Computed values

HSEsol run on hexagonal Na₇K₂Sb₃ [P6₃/mmc, no. 194] finished: calculated bandgap energy = 0.98 eV
r2SCAN+rVV10 run on orthorhombic TiOF₂ [Imma, no. 74] finished: calculated bandgap energy = 3.11 eV; vs experiment: TiOF2 (cubic, Pm-3m): band gap 2.97 eV (powder, UV-Vis diffuse reflectance)
DFT-r2SCAN run on orthorhombic TiZr₂N₄ [Pnma, no. 62] finished: calculated bandgap energy = 1.02 eV
r2SCAN+U run on inverse trirutile Cr2WO6 [P42/mnm] finished: calculated bandgap energy = 1.78 eV
DFT-HSE06 run on monoclinic Mn₃S₄ [C2/m, no. 12] finished: calculated bandgap energy = 0.00 eV
DFT-HSE06 run on vaterite-type LuBO₃ [C2/c, no. 15] finished: calculated bandgap energy = 7.38 eV
r2SCAN+U run on TiSi2O5 [C2/m] finished: calculated bandgap energy = 1.06 eV
DFT-HSE06 run on rhombohedral CdHgCs₄AsP [R3m, no. 160] finished: calculated bandgap energy = 1.66 eV
G0W0 with spin-orbit coupling run on orthorhombic RhLaO₃ finished: calculated bandgap energy = 1.60 eV; vs experiment: band gap 1.6 eV (perovskite, approximate value)
r2SCAN+rVV10 run on orthorhombic TaCrScO₇ [Ima2, no. 46] finished: calculated bandgap energy = 1.68 eV
r2SCAN+rVV10 run on tetragonal ScSb₂ [P4/nmm, no. 129] finished: calculated bandgap energy = 0.00 eV
r2SCAN+rVV10 run on Cr2CuAs2 [P4/nmm] finished: calculated bandgap energy = 0.00 eV
DFT-HSE06 run on rhombohedral Zr₃KF₁₃ [R-3m, no. 166] finished: calculated bandgap energy = 7.78 eV
DFT-HSE06 run on monoclinic Zr₂InCd₂Na₅O₁₀ [C2, no. 5] finished: calculated bandgap energy = 4.03 eV
r2SCAN+rVV10 run on monoclinic SiB₂O₅ [P2₁, no. 4] finished: calculated bandgap energy = 6.69 eV
DFT-r2SCAN run on Fe2AlB2 [P4/mbm] finished: calculated bandgap energy = 0.00 eV; vs experiment: Fe2AlB2 (Cmmm): band gap 0 eV (metallic, no gap)
DFT-HSE06 run on tetragonal Pt₄Zr₃Sb₄ [I-42m, no. 121] finished: calculated bandgap energy = 1.42 eV
HSEsol run on orthorhombic NbCuK₂Se₄ [Fddd, no. 70] finished: calculated bandgap energy = 2.53 eV
DFT-HSE06 run on tetragonal SnCaN₂ [I-42d, no. 122] finished: calculated bandgap energy = 2.31 eV; vs experiment: SnCaN2 (R-3m): band gap 2.3 eV (UV-vis diffuse reflectance)
DFT-r2SCAN run on orthorhombic CoCrThYSi₄ [Pmmn, no. 59] finished: calculated bandgap energy = 0.00 eV
DFT-r2SCAN run on cubic Fe₂CrTi₃N [Fd-3m, no. 227] finished: calculated bandgap energy = 0.00 eV
DFT-r2SCAN run on trigonal GaZn₂Sc [P3m1, no. 156] finished: calculated bandgap energy = 0.00 eV
DFT-PBEsol run on triclinic Zn₃CuMg [P1, no. 1] finished: calculated bandgap energy = 0.00 eV
r2SCAN+rVV10 run on monoclinic SnAl₂ZnO₆ [Cm, no. 8] finished: calculated bandgap energy = 2.09 eV